Calculated properties

When Pt₁₀TaHf in C2/m, no. 12 ((001) in-plane biaxial strain of -3%) is calculated with r2SCAN (remark: without LO-TO splitting), the maximum zone-center phonon frequency (no LO-TO splitting) is 198 cm-1.
When alpha-titanium in P6₃/mmc, no. 194 (+0.5% uniaxial deformation along [11-20]) is calculated with PBEsol (remark: without LO-TO splitting), the maximum zone-center phonon frequency (no LO-TO splitting) is 194 cm-1.
When Ba4AsSe2Br in P2/m (on the lattice of Ba4AsSe2Cl) is calculated with PET-MAD-S 1.6+D3(BJ) (machine-learned potential) (remark: without LO-TO splitting), the maximum zone-center phonon frequency (no LO-TO splitting) is 147 cm-1.
We ran GFN1-xTB (tight binding) on MoSSe in Cm (+2.25% biaxial strain in the (100) plane) (remark: doubtful: it relaxed to a cell whose proportions differ from the given one's by over 8%; without LO-TO splitting) and found that its maximum zone-center phonon frequency (no LO-TO splitting) is 358 cm-1. As measured, MoSSe (Janus 2H-type monolayer, P3m1) has a highest zone-centre phonon of 444 cm⁻¹ (monolayer, 10 K, Raman).
We ran r2SCAN on Hf2Mo3Pt in R-3m (remark: without LO-TO splitting) and found that its maximum zone-center phonon frequency (no LO-TO splitting) is 294 cm-1.
When Hf2TiSe3Te3 in P3m1 (+1.5% uniaxial strain along [11-20]) is calculated with r2SCAN+D3(BJ) (remark: without LO-TO splitting), the maximum zone-center phonon frequency (no LO-TO splitting) is 267 cm-1.
We ran SevenNet-l3i5 (machine-learned potential) on HfLa₂CaO₆ in R3, no. 146 (remark: without LO-TO splitting) and found that its maximum zone-center phonon frequency (no LO-TO splitting) is 631 cm-1.
When InAgSeTe in R-3m is calculated with PET-OMat-S (machine-learned potential) (remark: without LO-TO splitting), the maximum zone-center phonon frequency (no LO-TO splitting) is 167 cm-1.
We ran PBEsol on ordered RhBiSe₀.₇₅S₀.₂₅ in R3, no. 146 (+1.6% uniaxial deformation along [11-20]) (remark: without LO-TO splitting) and found that its maximum zone-center phonon frequency (no LO-TO splitting) is 287 cm-1.
We ran MACE-MPA-0 (machine-learned potential) on GaRh₂Mn in Fm-3m, no. 225 (remark: without LO-TO splitting) and found that its maximum zone-center phonon frequency (no LO-TO splitting) is 208 cm-1.
We ran PBEsol on YSc3Al4Pb4 in Cm (remark: without LO-TO splitting) and found that its maximum zone-center phonon frequency (no LO-TO splitting) is 273 cm-1.
We ran PBEsol on Sc₂CdSe₄ in P-42m, no. 111 (remark: without LO-TO splitting) and found that its maximum zone-center phonon frequency (no LO-TO splitting) is 285 cm-1.